Computed values

1. monoclinic BiSb$_{3}$Se$_{2}$Te$_{4}$ [Cm], (010) facet, 4.2 Å film: DFT-LDA EA 3.77 eV
2. rhombohedral Sc$_{2}$O$_{3}$ [R-3c], (0001) facet, 4.8 Å film: DFT (r2SCAN) valence band maximum below the vacuum level 4.08 eV
3. Mn2Fe2Co10NiPd [I4/mmm]: DFT (PBEsol) average DOS within approximately ±0.4 eV of the Fermi level 1.367 states/eV per atom, spin polarization near the Fermi level -4.97 %, largest local spin magnetic moment μ$_{spin}$ 2.695 Bohr magnetons, mixing energy relative to MnFeCo$_{5}$Ni and MnFeCo$_{5}$Pd in the P4/mmm structure 5.494 meV/atom
4. LaAg2 [Imma], (110) surface, 8.0 Å film: r2SCAN+SOC workfunction 3.26 eV
5. trigonal Ga$_{2}$AsSb [P3m1]: r2SCAN+D3(BJ)-ATM volume 25.5 Å³/atom
6. orthorhombic NbTa$_{2}$Ge$_{6}$ [C222], (001) facet, 20.4 Å film: DFT (r2SCAN) workfunction 4.44 eV
7. triclinic Mn$_{3}$Na$_{2}$O$_{7}$ [P-1], hydrogen incorporated on the oxygen sublattice (H$_{\mathrm{O}}$) (site 5 of 7), 1 in 14: DFT (PBEsol) a-axis lattice constant 6.656 angstrom, unit cell dimension b 6.785 angstrom, unit cell dimension c 7.534 angstrom, average bond length at the dopant site (4 nearest neighbors) 2.011 angstrom, volume change per atom 0.152 %
8. cubic EuS [Fm-3m], (001) facet, 11.4 Å film: SevenNet-0 (machine-learned potential) surface formation energy 0.42 J m-2
9. orthorhombic Nb$_{3}$TaO$_{8}$ [Cmmm], (010) facet, 7.0 Å film: DFT (PBE) workfunction 3.92 eV
10. wurtzite CdTe, manganese incorporated on the cadmium sublattice (Mn$_{\mathrm{Cd}}$), under +1.6% of biaxial strain in the (0001) plane, 25% Mn: PW91 calculated largest spacing between adjacent energy levels near the Fermi level 0.613 eV, calculated gap between the highest occupied and lowest unoccupied levels 0.613 eV; vs expt.: CdTe (wurtzite, P63mc): band gap = 1.53 eV (nanostructure, micro-photoluminescence)
11. monoclinic ZnHg$_{2}$Mg$_{2}$Te$_{5}$ [Cm], (010) facet, 6.8 Å film: DFT (r2SCAN) calculated energy gap 1.82 eV
12. orthorhombic Li$_{2}$GeO$_{3}$ [Cmc2$_{1}$]: SevenNet-l3i5 (machine-learned potential) formation energy from the elements -1.98 eV per atom
13. kesterite ZnCu$_{2}$GeSe$_{4}$, platinum incorporated on the copper sublattice (Pt$_{\mathrm{Cu}}$) (site 1 of 2), 1 in 8: PET-OMAD-S (machine-learned potential) substitution energy E$_{sub}$ 1.12 eV
14. rhombohedral NiCo [R-3m], (11-20) facet, 3.7 Å film: DFT (PBEsol) workfunction 4.63 eV
15. rhombohedral CrVTe$_{3}$ [R-3]: PET-OMat-S (machine-learned potential) volume 24.7 Å³/atom
16. hP12-WB$_{2}$, neutral boron-site vacancy (V$_{\mathrm{B}}$) (site 2 of 3), 48-atom cell: DFT (r2SCAN) mean radial displacement of the defect's first coordination shell (positive outward) -0.054 angstrom, largest host-atom relaxation distance 0.054 angstrom
17. Bi, slab cut parallel to the (0001) plane, about 8 Å thick, with In for the outermost Bi: DFT (PBE) average DOS within approximately ±0.2 eV of the Fermi level 0.833 states/eV per atom
18. GeSb2SeTe3 [Cm], sheet, 1 layer: HSE06@PBE calculated E$_{g}$^dir 0.766 eV
19. hexagonal close-packed Ru, (10-10) facet, 7.1 Å film: DFT (PBE) mean nearest-neighbour distance 2.624 angstrom, vertical distance between the film's topmost and bottommost nuclei 5.240 angstrom, min. internuclear distance 2.621 angstrom
20. WTe2 [Pmn21], sheet, 1 layer: PBE+D3(BJ) cleaving energy 0.58 J m-2
21. rhombohedral AlScN$_{2}$ [R-3m], neutral interstitial hydrogen atom (H$_{\mathrm{i}}$), 28-atom cell, from the pure elements: DFT (r2SCAN) (remark: doubtful: it includes the strain energy of another functional's geometry) defect formation energy 2.36 eV
22. beta-Si3N4 [P63/m], (0001) surface, 7.3 Å film: vdW-DF calculated E$_{g}$^dir 1.853 eV; vs expt.: bulk Si3N4 (cubic spinel, Fd-3m): band gap = 4.8 eV (powder, soft X-ray absorption and emission spectroscopy)
23. orthorhombic MoWGe$_{2}$Si$_{2}$ [Cmmm], (010) facet, 12.1 Å film: DFT (PBE) average DOS within approximately ±0.2 eV of the Fermi level 0.431 states/eV per atom
24. PtSe$_{2}$, neutral platinum-site vacancy (V$_{\mathrm{Pt}}$) in a sheet, 36-atom cell: DFT (PBEsol) out-of-plane distance between the outermost atoms 3.607 angstrom, mean radial displacement of the defect's first coordination shell (positive outward) -0.108 angstrom, largest host-atom relaxation distance 0.622 angstrom